First-principles data

Q: What does r2SCAN give for neutral Te_Pt (next to 2 Ag and 4 Te) in Pt₂AgTe₃ [P3̄m1] (calculated in a cell of 36 atoms)?
A: The average outward breathing displacement of the defect's nearest neighbours is 0.262 angstrom and the maximum host-atom displacement is 0.336 angstrom.

Task: estimate the HSE06 result for the (311) surface of L12 Fe3Pt [Pm-3m] (4.4 Å film).
Answer: calculated band-gap energy 0.00 eV

Q: What does PBEsol give for a neutral O interstitial in YSc2InN4 [Cmmm] (32-atom cell, from the pure elements)?
A: The E_form is -0.11 eV.

Q: What does r2SCAN+D3(BJ) give for Bi_Te (next to 1 Ti and 2 Zr) in ordered Zr₀.₅Ti₀.₅Te₂ [P2/m] (on 1 of 16 sublattice sites)?
A: The energy of substitution is 1.54 eV.

Q: What does HSE06 give for Cs4N6BrCl [Cmmm]?
A: The formation energy per atom is -0.73 eV per atom.

Task: estimate the r2SCAN result for BaZnAl₃ [I4̄m2].
Answer: formation energy per atom -0.26 eV per atom

Q: What does r2SCAN give for the CsAsF₄ (1 0 0) surface [C2] (7.6 Å thin film)?
A: The conduction band minimum below the vacuum level is 1.82 eV.

Q: What does r2SCAN give for the ordered W₀.₆₂₅Mo₀.₃₇₅ (101̄0) surface [R32] (8.2 Å thin film)?
A: The mean distance to the closest neighbouring atom is 2.562 angstrom, the z_max − z_min of the slab's atomic positions is 6.783 angstrom and the shortest interatomic distance d_min is 2.468 angstrom.

Q: What does HSE06 give for the (110) surface of CsCl-type LaAg [Pm-3m] (13.3 Å film)?
A: The calculated band-gap energy is 0.00 eV.
Measurements on bulk LaAg (Pm-3m) find a band gap of 0 eV (a metal, no gap).

Task: estimate the r2SCAN result for the CrSbSe (0 0 1) surface [P2₁3] (12.6 Å thin film).
Answer: mean distance to the closest neighbouring atom 2.574 angstrom, z_max − z_min of the slab's atomic positions 11.19 angstrom and shortest interatomic distance d_min 2.490 angstrom

Task: estimate the HLE17 result for Mg_Al in B20 PtAl (on 1 of 16 sublattice sites).
Answer: density of electronic states g(E) within roughly 0.4 eV on either side of the Fermi level 0.271 states/eV per atom

Task: estimate the HSE12 result for Zr₃NbC₂N₂ [R3̄m].
Answer: calculated band-gap energy 0.00 eV